Computed values

hexagonal CuS by r2SCAN => E_f -0.29 eV per atom; vs experiment: formation enthalpy = -53.1 kJ/mol, or -0.275 eV/atom (covellite, 298.15 K)
BaSrTi2O6 (Fm-3m) by r2SCAN => E_f -3.43 eV per atom
PtAs2 (Pa-3) by PBEsol => E_f -0.55 eV per atom; vs experiment: formation enthalpy = -176 kJ/mol (give or take 0.051, at 298 K, from decomposition pressures by torsion effusion)
BaMgF4 (Cmc21) by vdW-DF-cx => E_f -3.80 eV per atom
OsO4 (C2/c) by HSE06+D3 => E_f -0.74 eV per atom; vs experiment: formation enthalpy = -94.2 kcal/mol (yellow, 298 K)
K2O2 (Cmce) by SCAN => E_f -1.22 eV per atom; vs experiment: formation enthalpy = -495.8 kJ/mol (298 K)
P-phase NaNbO3 (Pbcm) by PBEsol => E_f -2.56 eV per atom; vs experiment: formation enthalpy = -1315.9 kJ/mol (298 K)
tetragonal BiOCl (P4/nmm) by rVV10 => E_f -1.47 eV per atom; vs experiment: formation enthalpy = -366.9 kJ/mol (tetragonal, 298 K)
A15 Cr3Ir by BEEF-vdW => E_f -0.06 eV per atom
MgGa2S4 (C2/c) by PBE => E_f -0.91 eV per atom
Heusler Pd2HfAl (Fm-3m) by PBE => E_f -0.81 eV per atom
wurtzite MgTe (P6_3mc) by optB88-vdW => E_f -0.95 eV per atom; vs experiment: formation enthalpy = -1.085 eV/atom (wurtzite, 298 K)
AgBiP2Se6 (R-3) by PBE0 => E_f -0.25 eV per atom
LiZnN (F-43m) by B3LYP => E_f -0.36 eV per atom; vs experiment: formation enthalpy = -137 kJ/mol (powder, high-temperature oxide melt drop solution calorimetry)
B2 HfCo (Pm-3m) by LAK => E_f -0.37 eV per atom; vs experiment: formation enthalpy = -85.7 kJ/mol (by direct synthesis calorimetry)
tetradymite-type Sb2Te2Se by vdW-DF-cx => E_f -0.18 eV per atom
chalcopyrite CuGaSe2 by revPBE => E_f -0.45 eV per atom; vs experiment: formation enthalpy = -316.6 kJ/mol, or -0.8203 eV/atom
K4Ge(P2S6)2 (C2/c) by PBEsol => E_f -0.68 eV per atom
chalcopyrite ZnSnAs2 by r2SCAN0 => E_f -0.30 eV per atom; vs experiment: formation enthalpy = -58.6 kJ/mol
InP by r2SCAN+D4 => E_f -0.37 eV per atom; vs experiment: formation enthalpy = -88.7 kJ/mol (298 K)
Tl3VS4 (I-43m) by PBE => E_f -0.62 eV per atom
CsCl-type RuAl by RPBE => E_f -0.64 eV per atom; vs experiment: formation enthalpy = -124 kJ/mol (give or take 0.017, by direct synthesis calorimetry)
CeIn3 (Pm-3m) by revTPSS => E_f -0.47 eV per atom; vs experiment: formation enthalpy = -47.88 kcal/mol (AuCu3 type, 298 K, DTA)
alpha-Cd3P2 (P4_2/nmc) by r2SCAN+D4 => E_f -0.14 eV per atom; vs experiment: formation enthalpy = -100.9 kJ/mol (298 K)